BaCuV2O7 (Pnma): theory against experiment

### Volume
| source | value | notes |
|---|---|---|
| expt. | 14.17 Å³/atom | diffraction |
| r2SCAN+U | 14.15 Å³/atom | calculated |
| r2SCAN | 14.08 Å³/atom | calculated |